Computed values

Calculations on the (100) facet of ordered AlP0.5As0.5 (P-4m2, tetragonal) (slab thickness = 6.0 Å) with PBE yield an electron affinity χ of 5.1 eV. With PBE, we obtain for the (100) facet of Al2NP (P-4m2, tetragonal) (slab thickness = 16.0 Å) an electron affinity χ of 4.1 eV. With PBEsol, we obtain for neutral Si_Sn (site 1 of 2) in a sheet of ordered Sn0.75Si0.25S2 (supercell of 24 atoms) an electron affinity χ of 5.4 eV. With HSE06@PBE, we obtain for a nanosheet of Sn3Se2S4 (P-1, triclinic) (1L) an electron affinity χ of 5.0 eV. Calculations on the (010) facet of orthorhombic zinc monoantimonide (Pbca, orthorhombic) (slab thickness = 3.8 Å) with PBEsol yield an electron affinity χ of 3.7 eV. With HSEsol, we obtain for the (100) facet of tetragonal indium monotelluride (slab thickness = 8.6 Å) an electron affinity χ of 4.5 eV. With HSEsol, we obtain for the (010) facet of orthorhombic distrontium silicide (slab thickness = 10.3 Å) an electron affinity χ of 2.3 eV. Calculations on the (100) facet of Si2CGe (Pmn21, orthorhombic) (slab thickness = 8.5 Å) with LDA yield an electron affinity χ of 4.5 eV. Calculations on the (100) facet of ordered Mg0.2Zn0.8O (I-4, tetragonal) (slab thickness = 14.4 Å) with PBEsol yield an electron affinity χ of 4.9 eV. Experiment gives Mg0.2Zn0.8O (P63mc) an electron affinity of 3.7 eV (film, UPS and UV-vis Tauc gap). With rev-vdW-DF2, we obtain for a nanosheet of SnGePI (Pmn21, orthorhombic) (2 layers thick) an electron affinity χ of 4.4 eV. Calculations on the (001) facet of insoluble anhydrite (calcium sulfate) (slab thickness = 3.5 Å) with r2SCAN yield an electron affinity χ of 1.5 eV. With PBE, we obtain for the (001) facet of hafnium germanate (I41/a, tetragonal) (slab thickness = 10.6 Å) an electron affinity χ of 4.0 eV. With HSE06, we obtain for the (100) surface of GaAl2As3 (Imm2) (6.0 Å film) an electron affinity χ of 4.8 eV. Calculations on a film with its surfaces parallel to the (010) planes of lead carbonate (roughly 8 angstroms thick) with PBEsol yield an electron affinity χ of 3.3 eV. With LDA, we obtain for the (110) facet of stishovite (silica) (slab thickness = 5.9 Å) an electron affinity χ of 4.2 eV. In the lab, SiO2 (phase not stated) shows an electron affinity of 0.9 eV. Calculations on neutral Va_Te in a sheet of MoSTe (supercell of 36 atoms at an in-plane biaxial strain of +1%) with HSE06 (remark: doubtful) yield an electron affinity χ of 3.7 eV. With PBE, we obtain for the (001) surface of rock-salt NaF (Fm-3m) (11.7 Å film) an electron affinity χ of 1.2 eV. Calculations on a nanosheet of TaReS4 (Pm, monoclinic) (3 layers thick) with LDA (remark: doubtful) yield an electron affinity χ of 4.5 eV. Calculations on the (11-20) facet of ordered Ge0.75Si0.25 (P3m1, trigonal) (H-terminated 6.0 Å slab) with SCAN yield an electron affinity χ of 3.1 eV. With PBE, we obtain for the (100) facet of CsLiTeO4 (I-4, tetragonal) (slab thickness = 12.1 Å) an electron affinity χ of 4.0 eV. With PBE, we obtain for the (110) facet of ordered In0.5Ga0.5P (Pmn21, orthorhombic) (slab thickness = 10.7 Å) an electron affinity χ of 3.5 eV. Calculations on a nanosheet of Hf3S5Se with HSE06 yield an electron affinity χ of 4.8 eV. Calculations on the (11-20) facet of HgZnSeTe (R3m, rhombohedral) (slab thickness = 4.3 Å) with PBE+D3 yield an electron affinity χ of 3.7 eV. Calculations on a sheet of ZrSnS4 (P2/m) (2 layers) with PW91 yield an electron affinity χ of 6.5 eV. Calculations on the (110) facet of zinc-blende ZnSe (F-43m, cubic) (slab thickness = 5.9 Å) with HSE06 yield an electron affinity χ of 3.4 eV. Experiment gives it an electron affinity of 4.12 eV ((110) face, photoemission ionisation energy minus band gap). With r2SCAN, we obtain for a nanosheet of TlIn2I3 an electron affinity χ of 2.5 eV. With PBE, we obtain for the (001) facet of oldhamite (calcium sulfide) (slab thickness = 8.5 Å) an electron affinity χ of 2.3 eV. Calculations on a film with its surfaces parallel to the (110) planes of indium arsenide (roughly 9 angstroms thick) with RPBE+D3(BJ) yield an electron affinity χ of 3.9 eV. Calculations on the (10-10) facet of Sc2GaN3 (P-3m1, trigonal) (slab thickness = 10.8 Å) with rev-vdW-DF2 yield an electron affinity χ of 3.5 eV. Calculations on a nanosheet of WMoS3Te (Pm, monoclinic) (1L) with r2SCAN+D3(BJ) (remark: doubtful) yield an electron affinity χ of 4.4 eV. With PBE, we obtain for the (100) facet of Rh2O3(II)-type aluminum oxide (slab thickness = 10.6 Å) an electron affinity χ of 2.2 eV. Measurements on Al2O3 (phase not stated) find an electron affinity of 1.92 eV. Calculations on the (110) facet of tin disulfide (I-42d, tetragonal) (slab thickness = 9.5 Å) with r2SCAN+D3(BJ) yield an electron affinity χ of 4.7 eV. Experiment gives SnS2 (P-3m1) an electron affinity of 4.16 eV (single crystal, 300 K, slight surface contamination, possible band bending, XPS and IPES).